According to r2SCAN+U, Ni2 O6 Pb1 Tl2 (space group C2/m) has a thallium 6s occupation number per atom of 1.3, a band center ε_6s − EF of occupied Tl states of -4.70 eV, a thallium 6p occupation number per atom of 0.8, a band center ε_6p − EF of occupied Tl states of -4.29 eV, a lead 6s occupation number per atom of 1.0 and a band center ε_6s − EF of occupied Pb states of -7.84 eV.
At the r²SCAN level, Cu5 La5 Ni2 (space group C2/m) shows a La 5d partial density of states at the Fermi level per eV per La atom of 1.08, a La 4f partial density of states at the Fermi level per eV per La atom of 0.10, a Ni 3d partial density of states at the Fermi level per eV per Ni atom of 0.38 and a Cu 3d partial density of states at the Fermi level per eV per Cu atom of 0.088.
According to r²SCAN, Ir1 Rh1 Ta1 Ti1 (space group I-4m2) has a (ρλ)_max (worst transport axis) of 9.57 ×10⁻¹⁶ Ω m².
At the r²SCAN level, Ag3 Cu1 Pd4 (space group I4/mmm) shows a Pd 4d partial density of states at the Fermi level per eV per Pd atom of 0.47, a Cu 3d partial density of states at the Fermi level per eV per Cu atom of 0.17 and an Ag 4d partial density of states at the Fermi level per eV per Ag atom of 0.069.
At the r2SCAN+rVV10 level, Ge2 Na4 Se5 (space group P-1) shows a calculated Eg of 2.21 eV.
According to r²SCAN, MgZr3O (space group Cmcm) has a ħω_p of 2.91 eV, an RMS Fermi velocity of 3.28 ×10⁵ m/s, a ρ0 × λ of 19.8 ×10⁻¹⁶ Ω m², a smallest intraband plasma frequency of 1.74 eV, an ωp,max of 3.99 eV and a ρ0λ along the best axis of 11.3 ×10⁻¹⁶ Ω m².
At the r²SCAN level, Co1 La4 Sb1 (space group P21/m) shows an average volume per atom of 31.3 Å3/atom.
At the HSE level, C12H8Br2N2O2Os (space group Pc) shows a calculated smallest direct band-gap energy Eg,dir of 2.94 eV, a calculated electronic band gap Eg with SOC included of 2.74 eV and a calculated minimum direct band gap with spin-orbit coupling of 2.81 eV.
According to r²SCAN, Hf3 Ti1 (space group P63/mmc) has an average Bader volume per Hf atom of 23.1 Å3 and an average Bader volume per Ti atom of 15.2 Å3.
At the r²SCAN level, Nb1 Ti1 Zn1 (space group C2/m) shows a magnetic moment of 0.00 μB per atom.
According to r2SCAN+rVV10, Cl1 I3 Tc1 (space group C2/m) has a highest spin moment in any atom-centred sphere of 1.89 μ_B.
At the r²SCAN level, CaAu4Ga2Sn (space group R-3m) shows an average volume per atom of 20.7 Å3/atom.
At the r²SCAN level, Au1 Fe2 Pd9 (space group P4/mmm) shows a Fe 3d partial density of states at the Fermi level per eV per Fe atom of 0.38, a Pd 4d partial density of states at the Fermi level per eV per Pd atom of 0.66 and an Au 5d partial density of states at the Fermi level per eV per Au atom of 0.19.
According to r²SCAN, Al1 C1 Ru2 Y1 (space group Cmcm) has an yttrium 4d occupation number per atom of 1.9, a band center ε_4d − EF of occupied Y states of -2.78 eV, a ruthenium 4d occupation number per atom of 7.3, a band center ε_4d − EF of occupied Ru states of -2.78 eV, an aluminum 3p occupation number per atom of 2.1 and a band center ε_3p − EF of occupied Al states of -2.88 eV.
At the r²SCAN level, NaPtVO5 (space group C2/c) shows a net spin moment with SOC of 0.17 μB per formula unit.
At the r²SCAN level, Cu1 Ga8 In2 (space group P4/mmm) shows a copper 3d occupation number per atom of 9.6, a band center ε_3d − EF of occupied Cu states of -4.10 eV, an indium 5s occupation number per atom of 1.2, a band center ε_5s − EF of occupied In states of -4.54 eV, an indium 5p occupation number per atom of 1.6 and a band center ε_5p − EF of occupied In states of -3.81 eV.
At the r²SCAN level, Ga7 Ti3 (space group C2/m) shows an average QTAIM charge of Ti of 1.13 e and an average QTAIM charge of Ga of -0.49 e.
According to r2SCAN+rVV10, Cd1 Ce1 Cs1 Se3 (space group Cmcm) has an average volume per atom of 32.9 Å3/atom. When it is measured, the volume is 32.91 Å³/atom (153 K, diffraction).
According to r²SCAN, F2 O1 Tc1 (space group Pnna) has an EFG Vzz (Tc) of 7.73 ×10²¹ V/m², a Tc-site field-gradient asymmetry parameter of 0.24, a Tc quadrupolar coupling constant CQ (absolute value) of 24.1 MHz, a highest NQR transition frequency for Tc of 4.00 MHz, an EFG Vzz (O) of 6.60 ×10²¹ V/m² and an O-site field-gradient asymmetry parameter of 0.88.
At the r²SCAN level, Hf1 Ni4 Pd1 (space group F-43m) shows an imaginary part of the interband dielectric function at 0.5 eV of 93, an imaginary part of the interband dielectric function at 0.75 eV of 74, an imaginary part of the interband dielectric function at 1 eV of 62, an imaginary part of the interband dielectric function at 1.25 eV of 50, an imaginary part of the interband dielectric function at 1.5 eV of 36 and an imaginary part of the interband dielectric function at 2 eV of 21.
According to r²SCAN, O8 Sr6 Zr1 (space group Fm-3m) has a bulk modulus B0 of 93 GPa.
At the r2SCAN shifted to the HSE06 gap level, Cd1 In4 Mg1 S8 (space group R3m) shows a n(0) of 2.48, an optical permittivity ε_opt of 6.17, a refractive index at a wavelength of 589 nm of 2.69, an optical birefringence (λ → ∞) of 0.018, a birefringence at 589 nm of 0.020 and an absorption threshold for vertical transitions at α = 1 μm⁻¹ of 1.97 eV.
According to r²SCAN, C2 Ta1 Y1 (space group Pnma) has a ħω_p of 2.81 eV, an RMS Fermi velocity of 4.13 ×10⁵ m/s, a ρ0 × λ of 27.5 ×10⁻¹⁶ Ω m², a smallest intraband plasma frequency of 2.30 eV, an ωp,max of 3.52 eV and a ρ0λ along the best axis of 19.6 ×10⁻¹⁶ Ω m².
At the r²SCAN level, In8 Pt1 Sc2 (space group P4/mmm) shows an ε1 at 633 nm of -8.0 and an ε2 at 633 nm of 28.
According to r2SCAN+rVV10, Au3 Te4 V1 (space group P-43m) has an average electron effective mass of 1.90 mₑ.
According to r²SCAN, Ca1 Ge1 In1 Pt2 (space group P4/nmm) has an average QTAIM charge of Ca of 1.47 e, an average QTAIM charge of Pt of -1.16 e, an average QTAIM charge of In of 0.48 e and an average QTAIM charge of Ge of 0.36 e.
At the r2SCAN+rVV10 level, Ba2 Bi1 Sb1 (space group Amm2) shows an E_f of -1.10 eV/atom.
According to r²SCAN, Ag1 Au3 Pd6 (space group P21/m) has a (ρλ)_max (worst transport axis) of 18.8 ×10⁻¹⁶ Ω m².
At the r²SCAN level, Ge3 Ta5 (space group I4/mcm) shows a bulk modulus B0 of 210 GPa.
At the r²SCAN level, Pt4 Sc3 Zn1 (space group P4/mmm) shows a bulk modulus B0 of 159 GPa.
According to r²SCAN, Pd1 Pr1 Si1 (space group P21/c) has an average QTAIM charge of Pr of 1.56 e, an average QTAIM charge of Pd of -1.07 e and an average QTAIM charge of Si of -0.50 e.
At the r²SCAN level, Ag2 Au2 Pt1 (space group P-1) shows an average Bader volume per Pt atom of 18.1 Å3, an average Bader volume per Ag atom of 15.3 Å3 and an average Bader volume per Au atom of 18.0 Å3.